With HSE06, we obtain for GeBi2Te4 (R3m, rhombohedral) (remark: doubtful: the step to a band edge, which was taken from another method's bands, may not hold here) a calculated E_gap of 0.44 eV. As measured, GeBi2Te4 (R-3m) has a band gap of 0.18 eV.
Calculations on a sheet of SnGeTeSe with HSE06 yield a calculated E_gap of 1.37 eV.
With HSEsol, we obtain for an ultrathin sheet of ScSbSe2Te (R3m, rhombohedral) (1 layer) a calculated E_gap of 1.63 eV.
Calculations on Ti2VW3N6 (Imm2, orthorhombic) with PBE yield a calculated E_gap of 0.00 eV.
Calculations on Ga6As3PN2 (P1, triclinic) with r2SCAN+rVV10 yield a calculated E_gap of 1.39 eV.
With HSEsol, we obtain for the (001) GeSiO4 surface (P2_1/c, monoclinic) (9.4 Å film) a calculated E_gap of 4.47 eV.
Calculations on the (010) surface of Ge2STe (Cm) (8.1 Å film) with PBE yield a calculated E_gap of 0.95 eV.
With HSE06@PBE, we obtain for distrontium silicide (Pnma, orthorhombic) a calculated E_gap of 0.81 eV.
Calculations on lithium nitrate (R-3c, rhombohedral) with HSE06 yield a calculated E_gap of 5.28 eV.
With vdW-DF, we obtain for SnGe2SeTe2 (P3m1) a calculated E_gap of 0.68 eV.
Calculations on HgZnSSe (P3m1, trigonal) with RPBE yield a calculated E_gap of 0.23 eV.
Calculations on the (111) elemental silicon-I surface (15.7 Å film, hydrogen-capped) with LDA yield a calculated E_gap of 0.79 eV. In the lab, bulk Si (diamond cubic, Fd-3m) shows a band gap of 1.12 eV (300 K, absorptance spectroscopy with Tauc analysis).
Calculations on In2Al2P3As (Amm2, orthorhombic) with r2SCAN yield a calculated E_gap of 1.69 eV.
With PBE, we obtain for the (11-20) wurtzite SiGe surface (P6_3mc, hexagonal) (7.9 Å film, hydrogen-capped) a calculated E_gap of 1.71 eV. Experimentally, Si0.5Ge0.5 (alloy, amorphous) has an optical gap of 1.45 eV (film, hydrogenated a-Si,Ge:H, about 50 at.% Ge, glow discharge, Tauc plot).
Calculations on the (111) cubic calcium difluoride surface (15.7 Å film) with HSE06 yield a calculated E_gap of 8.59 eV. Experiment gives bulk CaF2 (Fm-3m) a band gap of 11.8 eV (indirect).
Calculations on the (001) Al4GeO8 surface (C2/m, monoclinic) (7.6 Å film) with PBEsol yield a calculated E_gap of 1.86 eV.
With PBE, we obtain for the (001) scheelite-type zirconium(IV) silicate surface (10.6 Å film) a calculated E_gap of 3.96 eV. In the lab, bulk ZrSiO4 (I41/amd) shows a band gap of 7.1 eV (estimate from synchrotron-excited luminescence spectra).
With r2SCAN, we obtain for a (001) slab of PtCu2Al2 (about 13 Å thick ({110} on the underlying tetragonal axes)) a calculated E_gap of 0.00 eV.
With PBE, we obtain for the (001) TaNb2C3 surface (Immm, orthorhombic) (19.0 Å film) a calculated E_gap of 0.00 eV.
With LDA, we obtain for the (001) ScInN2 surface (I4_1/amd, tetragonal) (6.8 Å film) (remark: doubtful: the gap is so narrow that the bands may be crossed or inverted) a calculated E_gap of 0.08 eV.
Calculations on the (11-20) surface of wurtzite ZnTe (P63mc) (4.3 Å film) with PBEsol yield a calculated E_gap of 2.75 eV. As measured, ZnTe (P63mc) has an optical gap of 3.13 eV (nanostructure, 1.5 nm, (11-20) face, UV-Vis absorption).
Calculations on the (010) BaAg2SnS4 surface (I222, orthorhombic) (7.1 Å film) with r2SCAN yield a calculated E_gap of 2.05 eV. As measured, bulk BaAg2SnS4 (I222) has a band gap of 1.77 eV (powder, UV-Vis-NIR diffuse reflectance).
With HSE06@PBE, we obtain for boron nitride (P-6m2, hexagonal) a calculated E_gap of 5.63 eV. Measurements on it find an optical gap of 6.04 eV (deep-UV cryogenic micro-photoluminescence of the exciton).
With PBE, we obtain for the (11-20) InGa2SbAs2 surface (P3m1, trigonal) (8.6 Å film) a calculated E_gap of 0.84 eV.
With PBE, we obtain for the (110) NiAg3 surface (P4/mmm, tetragonal) (4.0 Å film) a calculated E_gap of 0.00 eV.
With PBE, we obtain for the (010) InGaN2 surface (Pmc2_1, orthorhombic) (17.5 Å film) a calculated E_gap of 0.54 eV. In experiments on In0.5Ga0.5N (alloy, wurtzite, P63mc), the band gap is 1.75 eV (film, 295 K, optical absorption).
With PBEsol, we obtain for the (11-20) In4AlP3As2 surface (R3m, rhombohedral) (6.2 Å film) a calculated E_gap of 0.52 eV.
Calculations on the (110) facet of calcium chromate(VI) (I4_1/amd, tetragonal) (7.8 Å film) with PBE (remark: doubtful) yield a calculated E_gap of 2.17 eV.
Calculations on Mg5ZnO6 (C2/m, monoclinic) with HSEsol yield a calculated E_gap of 5.07 eV.
With PBE, we obtain for Hf2Pd (I4/mmm, tetragonal) a calculated E_gap of 0.00 eV.
Calculations on the (11-20) surface of Zn3GeO4 (R3m) (8.5 Å film) with PBE yield a calculated E_gap of 0.99 eV.
Calculations on ilmenite-type NaNbO3 (R-3) with PBE yield a calculated E_gap of 4.08 eV. Experimentally, NaNbO3 (Pbcm) has a band gap of 3.4 eV (photoconductivity).